crystal & symmetry & system & theory & result & measured \\
\hline
Ba$_6$N$_2$BiSb & P$\bar{6}$m2 & - & vdW-DF-C09 & formation energy -1.18 eV per atom & - \\
zinc-blende InP & F-43m & (110) surface, 4.2 Å film & PBE+D3(BJ) & ionization energy 5.46 eV & ionisation energy 5.85 eV ((110) face, photoemission) \\